We ran DFT (LDA) on SnSi2 (Imm2) and found that its min. optical phonon freq. at Γ (imag. as negative) is 73.24 cm^-1.
We ran DFT-PBEsol on Ag2CuSn intermetallic (P21/m) and found that its cell volume per atom is 16.8 A^3/atom.
We ran revPBE on cubic CaTiO3 (Pm-3m) (remark: doubtful: it includes the strain energy of another functional's geometry) and found that its enthalpy of formation is -2.89 eV atom⁻¹. In the lab, CaTiO3 (β) shows a formation enthalpy of -1660.6 kJ/mol (298 K).
When hcp Ru (P63/mmc) is calculated with DFT-PBEsol, the lattice constant a is 2.688 Å, the unit-cell parameter c is 4.249 Å, the D_calc is 12.62 g/cm³, the ⟨dNN⟩ is 2.631 Å, the shortest Ru–neighbor distance in the first coordination shell is 2.631 Å and the d_max from Ru to its first coordination shell is 2.688 Å. In experiments on Ru (P63/mmc), a = 2.706 Å (hexagonal close-packed) and the density is 12.3 g/cm³ (hcp, 300 K).